First-principles data

formula	space group	method	remark	result	observed
C6H16Cu2F4N2O6P2	P21/c	r2SCAN+rVV10	-	mean Bader basin volume (F) 15.6 Å³	-
Y7PdBr12	R-3	r2SCAN+rVV10	-	formation energy -1.81 eV/atom	-
hexagonal osmium diboride	-	r2SCAN	-	volume 9.0 Å³/atom	OsB2 (Pmmn): volume 9.18 Å³/atom (diffraction)
MgTiPd2Cu2Al2	P-4m2	r2SCAN	-	nearest neighbours (Pd–Al) 2.60 Å; nearest neighbours (Ti–Pd) 2.60 Å; nearest neighbours (Cu–Al) 2.64 Å; nearest neighbours (Ti–Cu) 2.64 Å; nearest neighbours (Mg–Cu) 2.67 Å	-
NdPtSn	Pnma, #62	r2SCAN	-	elastic constant (C44) 56.8 GPa; elastic constant (C55) 43.8 GPa; elastic constant (C66) 42.9 GPa	-
AgIn4Sn4	I-42m, #121	r2SCAN	-	formation energy 0.08 eV/atom	-
CuMgSbSe3	P21/m, #11	r2SCAN	-	interband ε2 (3 eV) 18; interband ε2 (5 eV) 5.9	-
CaRhIrO6	P-31c	r2SCAN	-	elastic constant (C11) 231 GPa; elastic constant (C12) 123 GPa; elastic constant (C13) 73.6 GPa; elastic constant (C33) 104 GPa; elastic constant (C44) 48.0 GPa; elastic constant (C15) 9.0 GPa	-
Pd4CuAl5	P4/mmm	r2SCAN	-	bulk modulus 164 GPa	-
ZrTaVO6	P42nm, #102	r2SCAN+U	-	shear modulus 90.6 GPa; Young's modulus 239 GPa; Poisson ratio 0.32; density 6.61 g/cm³; hydrostatic bulk modulus 221 GPa; universal anisotropy index 1.6	-
GaZrSe	I4/mmm, #139	r2SCAN	-	nearest neighbours (Ga–Ga) 2.62 Å; nearest neighbours (Zr–Se) 2.79 Å	-
Np3Si2	P4/mbm, #127	r2SCAN	-	states at the Fermi level per eV per atom of its element (Np 6d) 0.55; states at the Fermi level per eV per atom of its element (Np 5f) 0.58; states at the Fermi level per eV per atom of its element (Si 3p) 0.16	-
HfIr6Al5	Immm	r2SCAN	-	volume 14.2 Å³/atom	-
YAuBi2	I4/mmm, #139	r2SCAN+rVV10	-	formation energy -0.55 eV/atom	-
Ba2YCu3O7 (yttrium barium copper oxide)	Pmmm, #47	r2SCAN	-	elastic constant (C44) 58.0 GPa; elastic constant (C55) 47.2 GPa; elastic constant (C66) 97.1 GPa	-
MnInAlF6	P312, #149	r2SCAN+U shifted to the HSE06 gap	-	onset of direct absorption at 1 per μm 5.08 eV; computed onset above band gap 0.24 eV; onset of direct absorption at 10 per μm 5.17 eV; direct absorption at 589 nm 0.00 per μm; efficiency of an ideal solar cell 0.5 μm thick by direct absorption 0.0 %	-
ScRhAu2	I4/mmm, #139	r2SCAN	-	states at the Fermi level 0.29 per eV per atom	-
HfNi9Al2	P4/mmm, #123	r2SCAN	-	states at Fermi level with spin-orbit coupling 0.58 per eV per atom; cohesive energy with spin-orbit coupling 4.97 eV/atom	-
Cu6GeNbS8	P63mc, #186	r2SCAN	-	shear modulus 24.6 GPa; Young's modulus 65.5 GPa; Poisson ratio 0.33; density 4.41 g/cm³; hydrostatic bulk modulus 65.2 GPa; universal anisotropy index 0.17	-
Sc2Rh2Zn	Immm, #71	r2SCAN	-	absorption of a small sphere in water (400 to 700 nm) 14 μm²/μm³; absorption of a small sphere in water (700 to 1350 nm) 6.5 μm²/μm³	-
ordered Rb0.5K0.5N3	I422, #97	r2SCAN shifted to the HSE06 gap	-	onset of direct absorption at 1 per μm 5.84 eV; computed onset above band gap 0.31 eV; onset of direct absorption at 10 per μm 5.99 eV; direct absorption at 589 nm 0.00 per μm; efficiency of an ideal solar cell 0.5 μm thick by direct absorption 0.0 %	-
Rb6Br5F	C2/m, #12	r2SCAN+rVV10	-	nearest neighbours (Rb–F) 3.01 Å; nearest neighbours (Rb–Br) 3.32 Å	-
BaFe2P2	I4/mmm, #139	r2SCAN	-	interband ε2 (0.5 eV) 13; interband ε2 (0.75 eV) 8.5; interband ε2 (1 eV) 8.2; interband ε2 (1.25 eV) 15; interband ε2 (1.5 eV) 17; interband ε2 (2 eV) 18	-
La6C3F2	C2/m, #12	r2SCAN	-	electrons per atom (filled shells, La 5d) 1.9; band centre from the Fermi level (filled shells, La 5d) -2.05 eV; electrons per atom (filled shells, La 4f) 0.2; band centre from the Fermi level (filled shells, La 4f) -2.02 eV; electrons per atom (filled shells, C 2p) 3.0; band centre from the Fermi level (filled shells, C 2p) -1.70 eV	-
WMnNi2	I4/mmm, #139	r2SCAN	-	volume 12.1 Å³/atom	-
Li2EuHfF8	I-4, #82	r2SCAN	-	site moments (Eu) 6.74 μB	-
CuSO4 (copper sulfate)	P21/m, #11	r2SCAN+rVV10 shifted to the HSE06 gap	-	refractive index at 589 nm (at 21° from c) 1.60; refractive index at 589 nm (along b) 1.84; refractive index at 589 nm (at 18° from a) 1.85	CuSO4 (hydrocyanite, orthorhombic, Pnma): refractive index 1.7
InIrSe3	C2/m, #12	r2SCAN	-	computed band gap 0.62 eV	-
YMnInS3	Pnma, #62	r2SCAN+rVV10	-	hole mass (along a) 0.89 m_e; hole mass (along b) 1.0 m_e; hole mass (along c) 1.7 m_e	-
MgRh2Ga5	Immm, #71	r2SCAN	-	interband ε2 (3 eV) 13; interband ε2 (5 eV) 12	-
NaPmBr4	P2/m	HSE06	4f levels left out	computed least direct gap 4.21 eV	-
TiNiGe2	P4/nmm	r2SCAN	-	unscreened plasma energy of free electrons 3.84 eV; least unscreened plasma energy over polarisations 3.29 eV; lowest plasmon 18.25 eV; sunlight absorbed by an opaque piece 41 %; daylight through a 10 nm film 17 %; width of hyperbolic range 0.00 eV	-